Calculated properties

trigonal CaMgCu in No. 157 by PBEsol => density of states within about 0.4 eV of the Fermi level 0.616 states/eV per atom
monoclinic BaN₃Cl in No. 11, P-for-N substitution (3-fold site), 1 of 18 replaced by HSE06 => theoretical widest gap near the Fermi level 3.717 eV, theoretical gap between filled and empty levels 3.717 eV
monoclinic Ba₃Sc₂Bi₄ in No. 12, neutral Bi vacancy (6-fold site), 27-atom cell, chemical potentials of the pure elements by SevenNet-0 (machine-learned potential) => formation energy 1.27 eV
trigonal CdZn₃Se₃Te(11-20) slab in No. 156, 6.2 Å thin film by PBEsol => surface energy 0.26 J/m2
rhombohedral NpB₂C in No. 166 by LDA => density of states within about 0.4 eV of the Fermi level 1.311 states/eV per atom, spin polarisation near the Fermi level 66.60 %, largest spin moment on one atom 2.758 μB [expt.: ordered moment = 0.3 μB (for Np, 4 K, 237Np Mössbauer spectroscopy)]
orthorhombic Rb₂ZnTe₂ in No. 72 by PBEsol => theoretical widest gap near the Fermi level 2.053 eV, theoretical gap between filled and empty levels 2.053 eV
Ca2C3 in Pnnm by PET-MAD-S 1.6 (machine-learned potential) => volume 16.9 Å³/atom
tetragonal V₄MnAl in No. 123, Nb-for-vanadium substitution (next to 4 Al, 1 Mn and 9 V), 1 of 16 replaced by LDA => density of states within about 0.4 eV of the Fermi level 1.104 states/eV per atom
monoclinic Ga₆AlP₃As₄ in No. 8, Pb-for-Ga substitution (site 3 of 6), 1 of 18 replaced by LDA (remark: doubtful: it includes the strain energy of another functional's geometry) => substitution energy 1.91 eV
Mg₂MnI₆, neutral I vacancy in a sheet, periodic cell with 36 atoms by HISS => ionization potential 3.19 eV
orthorhombic Fe₅CoPd₄ in No. 47 by r²SCAN => density of states within about 0.4 eV of the Fermi level 0.724 states/eV per atom, spin polarisation near the Fermi level -65.97 %, largest spin moment on one atom 3.316 μB
CoPd, (0001) film, about 8 Å thick ({111} on the underlying cubic axes), with Ag for the outermost Pd by PBEsol => work function 4.72 eV